Calculated properties

At the HSE06 hybrid DFT level, Al3PtCu (P2/c) ((2+2) SL) shows a V/N of 15.5 Å^3/atom. At the PET-MAD-S 1.6 (machine-learned potential) level, IrAgBa2S4 (C2/m) ((1+1) SL) shows a θD^el of 168.5 K. According to DFT-LDA, Al2Ag2La (I4/mmm) has a density of electronic states g(E) within roughly 0.4 eV on either side of the Fermi level of 0.647 states/eV per atom. According to DFT-LDA, NbRuO4 (Pmn21) (2 + 2 superlattice) has a theoretical band gap of 0.00 eV. At the DFT (PBEsol) level, MnCu4ZnAl2 (P4/mmm) shows a theoretical band gap of 0.00 eV. According to MACE-MPA-0 (machine-learned potential), LiAuP2 (Cc) has a Hill-averaged shear modulus GH of 15.39 GPa, an E_Hill of 41.93 GPa, a Poisson's ratio (Voigt–Reuss–Hill average) of 0.362, an isotropic aggregate VP of 3.425 km/s, an isotropic aggregate VS of 1.594 km/s and a θD^el of 203.1 K. At the optB86b-vdW level, rock-salt lead sulphide shows an isotropic aggregate VP of 3.694 km/s, an isotropic aggregate VS of 2.074 km/s and a θD^el of 231.2 K. Experiment gives it a longitudinal speed of sound of 3.45 km/s (300 K, ultrasonic pulse-echo), a transverse speed of sound of 1900 m/s (300 K, ultrasonic pulse-echo) and a Debye temperature of 225 K (cubic NaCl, calorimetric, 3-D Debye fit to heat capacity, 50 K to room temperature). At the AM05 level, CuNiSrGe (P63mc) (remark: doubtful: it includes the strain energy of another functional's geometry) shows a formation energy from the elements of -0.31 eV/atom. According to GAM, CoNiPdInSb (Pmm2) (1 + 1 superlattice) (remark: doubtful: it includes the strain energy of another functional's geometry) has a formation energy from the elements of -0.08 eV/atom. According to WC, AgCuAuI2Br2 (C2) (1 + 1 superlattice) has a V/N of 29.1 Å^3/atom. According to DFT (PBEsol), Pt2Ni3Co3 (Pmmm) ((1+1) SL) has a bulk modulus of 243 GPa. According to MACE-MPA-0 (machine-learned potential), RuNb5SiGe (P-4m2) ((2+2) SL) has a bulk modulus of 204 GPa. According to r2SCAN meta-GGA, GaAlIn2N2As2 (Pc) ((2+2) SL) has a D_calc of 5.540 g/cc, an avg. NN distance rNN of 2.116 Å, a cell parameter a of 6.148 Å, a cell length b of 7.533 Å, a c of 6.527 Å and a ∠(a, c) of the conventional cell of 90.02 degrees. At the r2SCAN meta-GGA level, Cu4Ge2TeSSe4 (Cm) ((2+2) SL) (remark: doubtful: the gap is so narrow that the bands may be crossed or inverted) shows a theoretical band gap of 0.10 eV. At the DFT (PBEsol) level, In2CaSrBaSb4 (Cm) ((1+1) SL) shows a V/N of 31.8 Å^3/atom. According to TASK, La2ZnCdSi2 (Imm2) (1 + 1 superlattice) has a density of electronic states g(E) within roughly 0.4 eV on either side of the Fermi level of 0.489 states/eV per atom. According to SOGGA, RhCoZr4 (P4/nmm) ((2+2) SL) has a net magnetic moment μ of 0.10 Bohr magnetons per atom. At the DFT (PBEsol) level, Al2NbTi (P4/mmm) ((3+3) SL) (remark: doubtful: the k-mesh, or the interpolation on it, may be too coarse) shows a density of electronic states g(E) within roughly 0.4 eV on either side of the Fermi level of 0.659 states/eV per atom. At the r2SCAN meta-GGA level, Pt3PdCoNiSi6 (Pm) shows a V/N of 13.4 Å^3/atom. According to r2SCAN meta-GGA, VNbC2 (Pmmn) ((4+4) SL) has a mean interatomic distance between vanadium and its 6 nearest neighbouring atoms of 2.127 Å. At the DFT (PBEsol) level, AlMgYLa (P4mm) shows a theoretical band gap of 0.00 eV. At the HSE06 hybrid DFT level, LaIr2AsSi (I4mm) (remark: doubtful: it includes the strain energy of another functional's geometry) shows a formation energy from the elements of -1.06 eV/atom. According to r2SCAN meta-GGA, AlGaTe3 (Imm2) (1 + 1 superlattice) has a strong optical absorption onset E_onset at 10 μm⁻¹ of 2.737 eV, a reflectance at 589 nm of 25.59 %, a 589 nm refractive index of 3.041, an extinction coefficient at 589 nm of 0.132, a 193 nm refractive index of 1.658 and an extinction coefficient at 193 nm of 2.202. According to SevenNet-0 (machine-learned potential), rock-salt lead(II) telluride (Fm-3m) has a V/N of 35.4 Å^3/atom. In experiments on it, the volume is 33.61 Å³/atom (298 K, diffraction). According to MS-B86bl, CuZr4P (P4/mcc) has a theoretical band gap of 0.00 eV. According to r2SCAN meta-GGA, HfZrInN (P2/m) (1 + 1 superlattice) has a mean interatomic distance between hafnium and its 3 nearest neighbouring atoms of 2.241 Å and a mean interatomic distance between zirconium and its 3 nearest neighbouring atoms of 2.272 Å. At the MACE-MPA-0 (machine-learned potential) level, AlPdNi (P4/mbm) ((1+1) SL) shows a formation energy from the elements of -0.41 eV/atom. According to OFR2, PtSiGe (P4/mmm) ((2+2) SL) has a V/N of 17.0 Å^3/atom. At the PBEsol+SOC level, hexagonal gadolinium(III) oxide (P-3m1) shows a net magnetic moment μ of 2.78 Bohr magnetons per atom. At the HSE06 hybrid DFT level, InSmSe2 (R-3m) shows a largest atomic spin magnetic moment of 5.452 Bohr magnetons. At the HSE06 hybrid DFT level, CuCNS (P63mc) shows a formation energy from the elements of 0.09 eV/atom. According to PET-OMAD-S (machine-learned potential), Ta6GaPt (Pm-3) has a Hill-averaged shear modulus GH of 84.56 GPa, an E_Hill of 222.2 GPa, an elastic tensor component C11 of 374.0 GPa, an elastic tensor component C12 of 111.3 GPa, an elastic tensor component C44 of 62.49 GPa and a Γ-point frequency of the computational cell's topmost phonon branch of 237.8 1/cm.